Hf₂Ru₆B (Fm-3m, no. 225); rVV10; electronic density of states near the Fermi level (within about 0.2 eV): 1.287 states/eV per atom
HfTaN₂ (I4₁/amd, no. 141); PBEsol; volume: 10.9 Å³/atom
CdHgZn2Se4 (P3m1), on the lattice of CdHgZn2S4; B3LYP; calculated band gap: 1.69 eV
Ti₄IrAg (P4/mmm, no. 123); r2SCAN+D3(BJ)-ATM+SOC; electronic density of states near the Fermi level (within about 0.2 eV): 0.486 states/eV per atom
SrPdCu₄ (P-6m2, no. 187); optB86b-vdW; formation enthalpy: -0.21 eV per atom
NbTiMo₂Si₄ (Pm, no. 6); r2SCAN; electron-phonon coupling strength λ: 0.468; electron mean free path at 300 K: 3.318 nm
SiSSe (Ima2, no. 46), under biaxial strain of -1% in the (010) plane; r2SCAN+rVV10; E(ε) − E(0): 0.883 meV per atom; average in-plane stress (tensile positive): -0.536 GPa
Zr₃SiSe (Cmcm, no. 63), under biaxial strain of +1.6% in the (001) plane; r2SCAN; first-shell Zr bond distance (max.): 2.818 Å; strain along the (001) plane normal: -1.426 %
Zn₄SnGeO₈ (C2/m, no. 12); r2SCAN; formation enthalpy: -1.64 eV per atom
Si₃C (Imm2, no. 44); CHGNet 0.3.0 (machine-learned potential); volume: 14.7 Å³/atom
CaCdH₂O₂F₂ (Pm, no. 6); LDA; polycrystalline transverse sound velocity: 2.516 km s⁻¹; Debye temperature from elastic constants: 379.9 K
LiCa₄Al₃N₆ (Im-3m, no. 229); r2SCAN; D_calc: 2.476 g/cm³; nearest-neighbor distance averaged over all atoms: 2.018 Å; a: 7.638 Å; average distance from the Al site to its 2 nearest neighbors: 1.699 Å
Y₆Sb₃Te₂Se (C2/m, no. 12); r2SCAN+SOC; calculated band gap: 0.00 eV
Li₃Au₄Zn (P4/mmm, no. 123); rSCAN; electronic density of states near the Fermi level (within about 0.2 eV): 0.247 states/eV per atom
Ba₂CaF₆ (Immm, no. 71); HSE06; calculated band gap: 8.66 eV
NaTlS₂ (R-3m, no. 166); HSE06; calculated direct band gap: 1.722 eV
NaInTe2 (I-42d); r2SCAN; formation enthalpy: -0.75 eV per atom
TaPt2 (Cmcm); SOGGA; volume: 15.7 Å³/atom [observed: volume = 15.90 Å³/atom (diffraction)]
HfFeIrZn (F-43m); MS-B86bl; magnetic moment per atom: 0.19 μB/atom
Sr₂NiAl₂Ga (P-6m2, no. 187); PBEsol+DMFT; largest paramagnetic-state d-shell local moment at long times: 0.060 μB; largest instantaneous d-shell moment m_inst: 0.951 μB; quasiparticle mass enhancement: 1.091
Sn₃SSe₅ (R3, no. 146); MACE-MPA-0+D3(BJ) (machine-learned potential) (remark: without LO-TO splitting); highest phonon wavenumber at q = 0 (without LO–TO splitting): 270 cm-1
In₂Ga₂AsSb₃ (P3m1, no. 156); r2SCAN+SOC; calculated band gap: 0.00 eV
K₂Li₄LaAcAs₄ (C2/m, no. 12), under biaxial strain of +1% in the (001) plane; PBEsol; calculated direct band gap: 1.005 eV
Ga₇PBi₆ (I-4m2, no. 119); PBEsol (remark: without LO-TO splitting); highest phonon wavenumber at q = 0 (without LO–TO splitting): 270 cm-1